Computed values

| compound | space group | method | remark | result | observed |
|---|---|---|---|---|---|
| Pd<sub>3</sub>P<sub>2</sub>Se<sub>6</sub>S<sub>2</sub> | P-3m1 | r2SCAN+rVV10 | - | shear modulus 10.0 GPa; Young's modulus 25.5 GPa; Poisson ratio 0.27; density 4.69 g/cm³; hydrostatic bulk modulus 18.4 GPa; universal anisotropy index 0.49 | - |
| Nb<sub>2</sub>CAs MAX phase | P6<sub>3</sub>/mmc | r2SCAN meta-GGA | - | states at the Fermi level 0.33 per eV per atom | - |
| Er<sub>3</sub>CoGaS<sub>7</sub> | P6<sub>3</sub> | r2SCAN meta-GGA | - | mean spins with what they induce (Co) 2.99 μB | - |
| Ca<sub>2</sub>TiRh<sub>4</sub>As<sub>3</sub> | P-4m2 | r2SCAN meta-GGA | - | nearest neighbours (Rh–As) 2.44 Å; nearest neighbours (Ti–Rh) 2.52 Å; nearest neighbours (Ca–As) 3.08 Å | - |
| WRh6Zn5 | Cmmm | r2SCAN meta-GGA | - | states at the Fermi level per eV per atom of its element (W 5d) 0.48; states at the Fermi level per eV per atom of its element (Rh 4d) 0.48; states at the Fermi level per eV per atom of its element (Zn 3d) 0.015 | - |
| NaFeBr<sub>4</sub> | P-42c | r2SCAN+U+rVV10 | - | calculated least direct gap 2.41 eV | - |
| GdPdTl | P-62m | r2SCAN meta-GGA | - | volume 23 Å³/atom | volume 22.09 Å³/atom (diffraction) |
| AcAgF<sub>4</sub> | P4/mmm | r2SCAN meta-GGA | - | distance to the next valence band 0.00 eV | - |
| TiV<sub>4</sub>Ir<sub>5</sub> | Pmma | r2SCAN meta-GGA | - | states at the Fermi level 0.52 per eV per atom | - |
| TmMn<sub>4</sub>Al<sub>8</sub> | I4/mmm | r2SCAN meta-GGA | 4f moments left out | log moment slope with log volume 1.49; hydrostatic bulk modulus 97.3 GPa | - |
| Ti<sub>5</sub>VAu<sub>2</sub> | P-4m2 | r2SCAN meta-GGA | - | states at the Fermi level per eV per atom of its element (Ti 3d) 0.72; states at the Fermi level per eV per atom of its element (V 3d) 0.73; states at the Fermi level per eV per atom of its element (Au 5d) 0.082 | - |
| TiWB<sub>3</sub> | Cmcm | r2SCAN meta-GGA | - | electrons per atom (filled shells, Ti 3d) 2.9; band centre from the Fermi level (filled shells, Ti 3d) -3.45 eV; electrons per atom (filled shells, W 5d) 4.9; band centre from the Fermi level (filled shells, W 5d) -4.27 eV; electrons per atom (filled shells, B 2p) 2.6; band centre from the Fermi level (filled shells, B 2p) -5.70 eV | - |
| Sc5Co4Ni | P4/mmm | r2SCAN meta-GGA | - | elastic constant (C11) 197 GPa; elastic constant (C12) 58.4 GPa; elastic constant (C13) 55.8 GPa; elastic constant (C33) 195 GPa; elastic constant (C44) 58.9 GPa; elastic constant (C66) 61.3 GPa | - |
| Zr3Ti | Cmcm | r2SCAN meta-GGA | - | plasma frequency 3.09 eV; rms Fermi velocity 3.28 ×10⁵ m/s; resistivity times mean free path 17.7 ×10⁻¹⁶ Ω m²; lowest plasma frequency 2.67 eV; highest plasma frequency 3.40 eV; resistivity times mean free path along best axis 13.8 ×10⁻¹⁶ Ω m² | - |
| Ca<sub>2</sub>Pt<sub>3</sub>AuGa<sub>4</sub> | P-4m2 | r2SCAN meta-GGA | - | mean Bader basin volume (Ca) 13.9 Å³; mean Bader basin volume (Pt) 26.9 Å³; mean Bader basin volume (Au) 23.8 Å³; mean Bader basin volume (Ga) 15.0 Å³ | - |
| CrNiRh<sub>2</sub> | P4/mmm | r2SCAN meta-GGA | - | colour CIELAB (L*) 86; colour CIELAB (a*) 0.00; colour CIELAB (b*) -3; colour CIELAB (C*) 3 | - |
| LiLa<sub>2</sub>IrO<sub>6</sub> | P2<sub>1</sub>/c | r2SCAN meta-GGA | - | bulk modulus 106 GPa | - |
| K<sub>3</sub>CaCe<sub>2</sub>S<sub>6</sub> | C2/m | HSE06 hybrid DFT | - | calculated least direct gap 0.32 eV | - |
| K<sub>2</sub>Na<sub>2</sub>HgSb<sub>2</sub> | R-3m | r2SCAN+rVV10 | - | electrons per atom (filled shells, K 3p) 6.0; band centre from the valence band top (filled shells, K 3p) -14.49 eV; electrons per atom (filled shells, Hg 5d) 9.9; band centre from the valence band top (filled shells, Hg 5d) -7.05 eV; electrons per atom (filled shells, Sb 5s) 1.8; band centre from the valence band top (filled shells, Sb 5s) -8.19 eV | - |
| ScNi<sub>5</sub>Al<sub>4</sub> | P4/mmm | r2SCAN meta-GGA | - | interband ε2 (0.5 eV) 40; interband ε2 (0.75 eV) 38; interband ε2 (1 eV) 21; interband ε2 (1.25 eV) 12; interband ε2 (1.5 eV) 9.1; interband ε2 (2 eV) 8.6 | - |
| La2YAl3 | Cmmm | r2SCAN meta-GGA | - | interband ε2 (0.5 eV) 7.3; interband ε2 (0.75 eV) 20; interband ε2 (1 eV) 35; interband ε2 (1.25 eV) 46; interband ε2 (1.5 eV) 42; interband ε2 (2 eV) 25 | - |
| ScMnRhPt | F-43m | r2SCAN meta-GGA | - | formation energy -0.9 eV/atom | - |
| RbTl<sub>2</sub>CdBr<sub>5</sub> | I4/mcm | r2SCAN+rVV10 | - | nearest neighbours (Cd–Br) 2.60 Å; nearest neighbours (Tl–Br) 3.24 Å; nearest neighbours (Rb–Br) 3.58 Å | - |
| MgPTe3 | C2/m | HSE06 hybrid DFT | - | calculated least direct gap 1.57 eV; calculated band gap with spin-orbit coupling 1.44 eV; calculated least direct gap with spin-orbit coupling 1.51 eV | - |